{"formula": "orthorhombic Cu₂O₅S", "sg": "#70", "measured": "Cu2O5S (monoclinic dolerophanite, C2/m): ordered moment = 0.86 μB (for Cu, 1.5 K, neutron powder diffraction); CuS0.5O2.5 (alloy, C2/m): saturation moment per atom = 0.0575 μB (along b, 1.5 K, neutron diffraction)", "xc": "r²SCANh", "maximum local moment m_max [μB]": 0.71, "spontaneous magnetization [T]": 0.00, "min(E_non-FM) − EFM [meV per magnetic atom]": -7}
{"formula": "orthorhombic RhCs₂F₇", "sg": "#69", "xc": "r2SCAN", "maximum local moment m_max [μB]": 0.77, "spontaneous magnetization [T]": 0.00, "magnitude of the spin polarisation of the Fermi-level density of states [%]": 5}